Simulation summary

| Compound | Space group | Case | Functional | Remark | Result | experiment |
|---|---|---|---|---|---|---|
| Al₃GaTe₂Se₂ | C2, monoclinic | - | DFT-PBEsol | - | ρ 4.827 g/cm3; mean nearest-neighbour (NN) spacing 2.635 Å; cell parameter a 10.01 Å; lattice constant b 7.859 Å; unit cell dimension c 6.249 Å; β (conventional cell) 127.9 ° | - |
| PbCdTe₂ | - | neutral V_Pb in a sheet, 36-atom cell, from the pure elements | PBE+D3(BJ) | doubtful: it includes the strain energy of another functional's geometry | formation energy 0.18 eV | - |
| Hf2ZrS3Se3 | Cm | - | PET-OMAD-S+D3(BJ) (machine-learned potential) | - | heat of formation -1.51 eV per atom | - |
| Mg₅Se₂Te₃ | C2/m, monoclinic | (100) surface, 9.2 Å film | DFT-r2SCAN | - | calculated electronic band gap 2.10 eV | - |
| baddeleyite-type NbNO | - | (010) surface, 5.0 Å film | DFT-PBEsol | - | calculated electronic band gap 0.94 eV | NbNO (P21/c): band gap 2.1 eV (film) |
| 2H-WSSe | P63mc | sheet, 1 layer | DFT-PBE | doubtful | ionization potential 5.06 eV | - |
| HfZrN2 | P-6m2 | (11-20) surface, 4.8 Å film | DFT-PBE | - | calculated electronic band gap 0.00 eV | - |
| MgV₂O₆ | Amm2, orthorhombic | N_O (1-fold site), 1 in 24 | r²SCAN+rVV10 | - | net spin magnetisation per cell 1 μB; largest atomic spin magnetic moment 0.517 μB | - |
| Sn₃S₅Se | Cm, monoclinic | - | PBEsol+D3(BJ) | - | harmonic average of the effective mass of holes over crystal directions 0.753 mₑ | - |
| VSe | - | (11-20) surface slab, about 7 Å thick, with S for the outermost Se | DFT-PBEsol | - | near-Fermi-level density of states (DOS, window half-width ≈ 0.4 eV) 1.052 states/eV per atom; spin polarisation near the Fermi level 47.17 %; largest atomic spin magnetic moment 1.746 μB | - |
| InGaZnO4 | R3m | (11-20) surface, 8.2 Å film | DFT-PBE | doubtful: it includes the strain energy of another functional's geometry | surface energy per unit area 1.05 J m⁻² | - |
| GeSiO₄ | Cc, monoclinic | (010) surface, 13.3 Å film | HSE06@PBE | - | calculated minimum direct band gap 4.566 eV | - |
| KO3Cl | - | (010) film, about 8 Å thick | DFT-PBEsol | - | ionization potential 6.64 eV | - |
| CaBi2 | Cmcm | (001) surface, 6.8 Å film | revPBE+D3(BJ) | - | electron work function 3.85 eV | - |
| TiFeB₂ | Pmn2₁, orthorhombic | (100) surface, 6.0 Å film | DFT-r2SCAN | not the ground state; doubtful: it includes the strain energy of another functional's geometry | surface energy per unit area 3.28 J m⁻² | - |
| NaCrS₂ | P-3m1, trigonal | (11-20) surface, 7.0 Å film | DFT (LDA) | - | net spin moment 0.75 μB/atom | - |
| Ga4TeSeS2 | - | sheet | DFT (LDA) | doubtful: it includes the strain energy of another functional's geometry | E_mix (reference: Ga₂SeS and Ga₂TeS sheets of the same type) -0.013 meV per atom | - |
| CoNiAsI | P3m1, trigonal | two-dimensional (2D) nanosheet, 1 layer | rev-vdW-DF2 | doubtful | electron work function 3.91 eV | - |
| La₂CoNi | R3m, rhombohedral | (11-20) surface, 4.0 Å film | DFT-PBE | doubtful: the cell's symmetry or starting geometry may have kept it from a lower structure | near-Fermi-level density of states (DOS, window half-width ≈ 0.2 eV) 1.235 states/eV per atom | - |
| Co2Ag | I4/mmm | (110) surface, 5.7 Å film | DFT-PBEsol | - | electron work function 4.69 eV | - |
| Sr₄Se₃S | Pm-3m, cubic | neutral S_Se, 32-atom cell | PBE0@PBE | - | calculated largest energy gap near the Fermi level 3.962 eV; calculated occupied-unoccupied gap 3.962 eV | - |
| Pd₂TeSe₃ | P2₁, monoclinic | two-dimensional (2D) nanosheet, 1 layer | optB88-vdW | doubtful: it includes the strain energy of another functional's geometry | energy of cleavage 0.47 J m⁻² | - |
| Fe₆PtNi | P4/mmm, tetragonal | neutral V_Fe (next to 10 Fe and 4 Pt), 32-atom cell | DFT-PBE | - | near-Fermi-level density of states (DOS, window half-width ≈ 0.4 eV) 0.920 states/eV per atom; spin polarisation near the Fermi level -64.08 %; net spin magnetisation per cell 68.36 μB; largest atomic spin magnetic moment 2.927 μB | - |
| LuCoMnSi₂ | I-4m2, tetragonal | (100) surface, 3.9 Å film | DFT-PBE | - | net spin moment 0.74 μB/atom | - |
| tetragonal HfO₂ | - | (100) surface, 8.9 Å film | LAK | - | electron affinity (EA) 1.74 eV | HfO2 (phase not stated): electron affinity 2.5 eV |
| AgAuPdSn | Pmn2₁, orthorhombic | - | AM05 | - | near-Fermi-level density of states (DOS, window half-width ≈ 0.2 eV) 0.397 states/eV per atom | - |
| GeSiC2 | R3m | (11-20) surface, 7.9 Å film | DFT-PBEsol | - | mean nearest-neighbour (NN) spacing 1.702 Å; film thickness t from the outermost nuclear positions 6.784 Å; minimum nearest-neighbour distance 1.348 Å | - |
| wurtzite InN | - | (11-20) surface, 9.0 Å film | DFT-PBE | - | calculated minimum direct band gap 0.407 eV | bulk InN (P63mc): band gap 0.7 eV (300 K, direct) |
| Ru4GeSn3 | R3 | - | DFT-PBE | doubtful: so small a gap may close between the k-points | calculated electronic band gap 0.03 eV | - |
| tetragonal BaO₂ | I4/mmm, tetragonal | - | PW91 | - | mean atomic volume 17.2 A^3/atom | volume 16.52 Å³/atom (diffraction) |
| tetragonal PbTiO₃ | - | - | DFT-PBEsol | - | ⟨ε∞⟩ 6.251; zero-frequency electronic refractive index (directional average) 2.500 | electronic permittivity 6.25, refractive index 2.75 (tetragonal, at 589 nm) |
| CdGeCl6 | R3 | - | SevenNet-l3i5+D3(BJ) (machine-learned potential) | - | bulk modulus B0 14 GPa | - |